Simulation summary

Task: estimate the DFT (PBEsol) result for BeCdNBr in P3m1 (at 5 GPa).
Answer: volume 16.9 Å³/atom

Q: What does LDA (VWN) give for MoZrTe4 in P-6m2?
A: The calculated band gap is 0.00 eV.

Task: estimate the DFT (PBE) result for delta′-Ti2N in I41/amd (+3% biaxial strain in the (001) plane, other dimensions held).
Answer: mean distance to the nearest neighbour 2.046 Å, shortest distance from N to its first shell of neighbours 2.046 Å and longest distance from N to its first shell of neighbours 2.143 Å

Task: estimate the DFT (PBEsol) result for MoTiZr2Si8 in P2 (+2% uniaxial strain along [100]).
Answer: density of states within about 0.4 eV of the Fermi level 0.342 states/eV per atom

Q: What does DFT-LDA give for AlGaSb2 in P3m1 (-4.5% biaxial strain in the (11-20) plane, other dimensions held) (remark: without LO-TO splitting)?
A: The highest zone-center phonon frequency is 366 cm-1.

When Zn3MgO4 (alloy, P63mc) is measured, the band gap is 3.83 eV (film, optical absorption).
Task: estimate the DFT (PBE) result for Zn3MgO4 in Cm (-1.5% biaxial strain in the (100) plane).
Answer: calculated band gap 1.21 eV

Task: estimate the WC result for TiHfSi4 in Amm2 (+3% biaxial strain in the (001) plane).
Answer: calculated band gap 0.00 eV

Q: What does DFT-LDA give for Ge2Ga2Se5 in P-3m1?
A: The volume is 20.9 Å³/atom.

Q: What does DFT (PBEsol) give for NaPSeTe in P3m1 (at 1.5 GPa)?
A: The volume is 29.5 Å³/atom.

Task: estimate the DFT (PBEsol) result for CuLiF2 in P4/mmm (remark: doubtful: it relaxed to a cell whose proportions differ from the given one's by over 8%; without LO-TO splitting).
Answer: highest zone-center phonon frequency 318 cm-1

Q: What does DFT (PBE) give for Fe3SSe2 in P-6m2?
A: The lattice constant a is 3.713 Å, the lattice constant c is 15.29 Å, the density is 6.504 g/cm³, the mean distance to the nearest neighbour is 2.428 Å, the shortest distance from S to its first shell of neighbours is 2.402 Å and the longest distance from S to its first shell of neighbours is 2.483 Å.

Q: What does DFT (r2SCAN) give for C15 Ru2Th (+1% biaxial strain in the (001) plane) (remark: without LO-TO splitting)?
A: The highest zone-center phonon frequency is 239 cm-1.

Task: estimate the DFT (PBE) result for PtNiTe2 in P-3m1.
Answer: calculated band gap 0.00 eV

Task: estimate the DFT (PBEsol) result for GaAl5Sb3As3 in Pm (+1% uniaxial strain along [001]).
Answer: volume 26.1 Å³/atom

Task: estimate the DFT (PBE) result for GaAlCu2Co2As2 in Pm (+2.4% biaxial strain in the (100) plane).
Answer: density of states within about 0.2 eV of the Fermi level 0.433 states/eV per atom, energy relative to the unstrained cell 6.887 meV/atom and mean in-plane stress, positive in tension 2.960 GPa

Task: estimate the PBE+U result for Fe2Na2F7 in Imm2.
Answer: largest spin moment on one atom 4.420 μB

Task: estimate the BLYP result for CdSiCTe in P3m1 (remark: doubtful: it includes the strain energy of another functional's geometry).
Answer: formation energy 0.63 eV/atom

Task: estimate the DFT (PBEsol) result for WHf3O8 in Pmmm (+3% biaxial strain in the (001) plane).
Answer: lattice constant a 3.644 Å, lattice constant b 5.108 Å, lattice constant c 6.879 Å, density 10.99 g/cm³, mean distance to the nearest neighbour 2.154 Å and shortest distance from O to its first shell of neighbours 2.138 Å

Task: estimate the DFT (PBE) result for NiCoO2 in R-3m (-3.6% biaxial strain in the (0001) plane, other dimensions held).
Answer: net magnetic moment 0.25 μB/atom

Q: What does DFT-LDA give for In2GaAsSb2 in P3m1 (at 6 GPa) (remark: without LO-TO splitting)?
A: The highest zone-center phonon frequency is 246 cm-1.

Task: estimate the DFT (PBE) result for ZrTi3O8 in P2/m (remark: doubtful: it includes the strain energy of another functional's geometry).
Answer: formation energy -3.07 eV/atom

Task: estimate the DFT-LDA result for cubic CsPbBr3 in Pm-3m (at 1.5 GPa).
Answer: calculated smallest direct gap 1.271 eV

Q: What does PBE+D3(BJ) give for Zn2PI in P3m1?
A: The elastic constant C13 is 7.93 GPa, the elastic constant C33 is 46.50 GPa, the elastic constant C44 is 3.93 GPa and the Poisson's ratio (Hill average) is 0.326.

Q: What does DFT (PBE) give for WTaCAl in R3m?
A: The density is 11.77 g/cm³, the mean distance to the nearest neighbour is 2.317 Å, the lattice constant a is 3.062 Å, the lattice constant c is 21.06 Å and the mean distance from the Ta site to its 3 nearest neighbours is 2.167 Å.

Experimentally, PdMn (CuAuI type, P4/mmm) has an ordered moment of 4.4 μB (for Mn, 298 K, neutron diffraction).
Q: What does AM05 give for L10 PdMn in P4/mmm (remark: not the ground state)?
A: The density of states within about 0.2 eV of the Fermi level is 0.457 states/eV per atom, the mean Fermi velocity is 5.470 10⁵ m/s, the spin polarisation near the Fermi level is -39.24 % and the largest spin moment on one atom is 3.838 μB.

Task: estimate the DFT (PBEsol) result for Sn2CuPd in P3m1.
Answer: density of states within about 0.4 eV of the Fermi level 0.367 states/eV per atom

Task: estimate the EAM (force field) result for Zr5CuPb3 in P63/mcm (at 0.5 GPa) (remark: doubtful: it relaxed to a cell whose proportions differ from the given one's by over 8%).
Answer: volume 26.1 Å³/atom

Task: estimate the DFT (PBE) result for AlGa2InP4 in Cm (+2% biaxial strain in the (010) plane).
Answer: energy relative to the unstrained cell 8.290 meV/atom and mean in-plane stress, positive in tension 3.010 GPa

Q: What does DFT (PBEsol) give for VIrSi2 in Pmc21?
A: The calculated band gap is 0.00 eV.

Q: What does MACE-MPA-0 (machine-learned potential) give for NiCo3GeSi3 in R3?
A: The elastic constant C44 is 90.44 GPa.

Q: What does DFT (r2SCAN) give for Ta2S5 in P2/m?
A: The volume is 24.6 Å³/atom.

Q: What does RPBE give for Zr2AuScO6 in I-42m (on the lattice of ScAgZr2O6)?
A: The calculated band gap is 0.19 eV.